[r2SCAN] RaReO3 (Pm-3m): maximum atomic magnetic moment μ_max = 1.22 Bohr magnetons, Js = 0.00 T, magnetic energy difference ΔE = E_other − EFM (lowest-energy other order) = -411 meV per magnetic atom
[r²SCAN+U] Ni4MnO5 (I4/mmm): maximum atomic magnetic moment μ_max = 4.14 Bohr magnetons, Js = 0.00 T, magnetic energy difference ΔE = E_other − EFM (lowest-energy other order) = -97 meV per magnetic atom
[r2SCAN] LuMnRh2 (Fm-3m): maximum atomic magnetic moment μ_max = 4.06 Bohr magnetons, Js = 0.83 T, absolute value of the spin polarization at EF = 28 %, magnetic energy difference ΔE = E_other − EFM (lowest-energy other order) = 30 meV per magnetic atom
[r2SCAN] EuTa2O6 (Pnma): maximum atomic magnetic moment μ_max = 6.62 Bohr magnetons, Js = 0.00 T, magnetic energy difference ΔE = E_other − EFM (lowest-energy other order) = -7 meV per magnetic atom
[r²SCAN+U] triclinic Ni2(PO4)F (#2): maximum atomic magnetic moment μ_max = 1.72 Bohr magnetons, Js = 0.00 T, magnetic energy difference ΔE = E_other − EFM (lowest-energy other order) = -5 meV per magnetic atom
[r2SCAN] rhombohedral La2CoPtO6 (#148): maximum atomic magnetic moment μ_max = 2.46 Bohr magnetons, Js = 0.00 T, magnetic energy difference ΔE = E_other − EFM (lowest-energy other order) = -5 meV per magnetic atom [experimental value: La2CoPtO6 (monoclinic double perovskite, P21/c): ordered moment 2.8 μB (for Co, 12 K, neutron powder diffraction)]
[r²SCAN+U+rVV10] triclinic Cr2XeF10 (#2) (remark: the magnetic order is undecided): maximum atomic magnetic moment μ_max = 1.57 Bohr magnetons, Js = 0.12 T, magnetic energy difference ΔE = E_other − EFM (lowest-energy other order) = -1 meV per magnetic atom
[r2SCAN] orthorhombic Mo2FeB (#63): maximum atomic magnetic moment μ_max = 2.71 Bohr magnetons, Js = 0.00 T, absolute value of the spin polarization at EF = 0.0 %, magnetic energy difference ΔE = E_other − EFM (lowest-energy other order) = -96 meV per magnetic atom
[r²SCAN+rVV10] triclinic WMoOBr7 (#1): maximum atomic magnetic moment μ_max = 2.04 Bohr magnetons, Js = 0.00 T, magnetic energy difference ΔE = E_other − EFM (lowest-energy other order) = -172 meV per magnetic atom
[r²SCAN+U+rVV10] Cr2B2O5 (P-1): maximum atomic magnetic moment μ_max = 3.07 Bohr magnetons, Js = 0.00 T, magnetic energy difference ΔE = E_other − EFM (lowest-energy other order) = -37 meV per magnetic atom
[PBE+U] trigonal Co2As2O7 (#162): maximum atomic magnetic moment μ_max = 2.59 Bohr magnetons, Js = 0.00 T, magnetic energy difference ΔE = E_other − EFM (lowest-energy other order) = -9 meV per magnetic atom
[r2SCAN] tetragonal Sr2NiNbO6 (#140): maximum atomic magnetic moment μ_max = 1.35 Bohr magnetons, Js = 0.00 T, magnetic energy difference ΔE = E_other − EFM (lowest-energy other order) = -26.4 meV per magnetic atom
[r²SCAN+rVV10] monoclinic Rb2V2O3S2 (#12) (remark: the magnetic order is undecided): maximum atomic magnetic moment μ_max = 0.88 Bohr magnetons, Js = 0.14 T, absolute value of the spin polarization at EF = 100 %, magnetic energy difference ΔE = E_other − EFM (lowest-energy other order) = 2 meV per magnetic atom
[r2SCAN] orthorhombic Sc5Sn3 (#55) (remark: the magnetic order is undecided): maximum atomic magnetic moment μ_max = 0.53 Bohr magnetons, Js = 0.14 T, absolute value of the spin polarization at EF = 42 %, magnetic energy difference ΔE = E_other − EFM (lowest-energy other order) = 4 meV per magnetic atom
[r2SCAN] TlCrS2 (R-3m): maximum atomic magnetic moment μ_max = 2.83 Bohr magnetons, Js = 0.42 T, absolute value of the spin polarization at EF = 88 %, magnetic energy difference ΔE = E_other − EFM (lowest-energy other order) = 2 meV per magnetic atom [experimental value: TlCrS2 (phase not stated): saturation moment per atom 0.497 μB (powder, 3 K)]
[PBE] tetragonal Li2EuSiO4 (#121): maximum atomic magnetic moment μ_max = 6.70 Bohr magnetons, Js = 0.90 T, magnetic energy difference ΔE = E_other − EFM (lowest-energy other order) = 1.8 meV per magnetic atom
[r²SCAN+rVV10] Ti3S2Br6 (P-3m1) (remark: the magnetic order is undecided): maximum atomic magnetic moment μ_max = 0.55 Bohr magnetons, Js = 0.09 T, absolute value of the spin polarization at EF = 100 %, magnetic energy difference ΔE = E_other − EFM (lowest-energy other order) = 0.0 meV per magnetic atom
[PBE] orthorhombic Mn2NCl (#33): maximum atomic magnetic moment μ_max = 3.32 Bohr magnetons, Js = 0.00 T, magnetic energy difference ΔE = E_other − EFM (lowest-energy other order) = -409 meV per magnetic atom
[r²SCAN+U] monoclinic Cr2VO5 (#9) (remark: the magnetic order is undecided): maximum atomic magnetic moment μ_max = 2.44 Bohr magnetons, magnetic energy difference ΔE = E_other − EFM (lowest-energy other order) = 0.0 meV per magnetic atom
[PBE] CrPdP (Pnma): maximum atomic magnetic moment μ_max = 2.83 Bohr magnetons, Js = 0.83 T, absolute value of the spin polarization at EF = 83 %, magnetic energy difference ΔE = E_other − EFM (lowest-energy other order) = 113 meV per magnetic atom
[r2SCAN] triclinic AgTcCl6 (#2): maximum atomic magnetic moment μ_max = 1.71 Bohr magnetons, Js = 0.12 T, absolute value of the spin polarization at EF = 100 %, magnetic energy difference ΔE = E_other − EFM (lowest-energy other order) = 10 meV per magnetic atom
[r2SCAN] monoclinic Ca4Mn3O9 (#8): maximum atomic magnetic moment μ_max = 3.91 Bohr magnetons, Js = 0.00 T, magnetic energy difference ΔE = E_other − EFM (lowest-energy other order) = -155.3 meV per magnetic atom
[r²SCAN+D4] monoclinic V2Pt3 (#12): maximum atomic magnetic moment μ_max = 1.53 Bohr magnetons, Js = 0.00 T, absolute value of the spin polarization at EF = 0.0 %
[r²SCAN+U] orthorhombic LiNiMnO4 (#74): maximum atomic magnetic moment μ_max = 1.64 Bohr magnetons, Js = 0.00 T, magnetic energy difference ΔE = E_other − EFM (lowest-energy other order) = -38 meV per magnetic atom
[r2SCAN] tetragonal RbCo2F7 (#127): maximum atomic magnetic moment μ_max = 3.06 Bohr magnetons, Js = 0.00 T, magnetic energy difference ΔE = E_other − EFM (lowest-energy other order) = -50 meV per magnetic atom
[r2SCAN] tetragonal LiAgCoF6 (#102): maximum atomic magnetic moment μ_max = 3.01 Bohr magnetons, Js = 0.00 T, magnetic energy difference ΔE = E_other − EFM (lowest-energy other order) = -29 meV per magnetic atom
[r²SCAN+U] PbMn3O4 (I-42m) (remark: the magnetic order is undecided): maximum atomic magnetic moment μ_max = 4.02 Bohr magnetons, Js = 0.00 T, magnetic energy difference ΔE = E_other − EFM (lowest-energy other order) = -114 meV per magnetic atom
[PBE] tetragonal GdPt2BeSi (#107): maximum atomic magnetic moment μ_max = 7.01 Bohr magnetons, Js = 0.00 T, absolute value of the spin polarization at EF = 0.0 %, magnetic energy difference ΔE = E_other − EFM (lowest-energy other order) = -24 meV per magnetic atom
[r2SCAN] rhombohedral U4BN3 (#166): maximum atomic magnetic moment μ_max = 1.30 Bohr magnetons, Js = 0.00 T, absolute value of the spin polarization at EF = 0.0 %, magnetic energy difference ΔE = E_other − EFM (lowest-energy other order) = -7 meV per magnetic atom
[r²SCAN+U] tetragonal TiF2 (#136): maximum atomic magnetic moment μ_max = 1.39 Bohr magnetons, Js = 0.00 T, magnetic energy difference ΔE = E_other − EFM (lowest-energy other order) = -3 meV per magnetic atom
[r²SCAN+rVV10] hexagonal Co2PtS3 (#193): maximum atomic magnetic moment μ_max = 1.63 Bohr magnetons, Js = 0.00 T, absolute value of the spin polarization at EF = 0.0 %, magnetic energy difference ΔE = E_other − EFM (lowest-energy other order) = -41 meV per magnetic atom
[r2SCAN] tetragonal CrMoN3 (#129): maximum atomic magnetic moment μ_max = 2.18 Bohr magnetons, Js = 0.00 T, absolute value of the spin polarization at EF = 0.0 %, magnetic energy difference ΔE = E_other − EFM (lowest-energy other order) = -94.6 meV per magnetic atom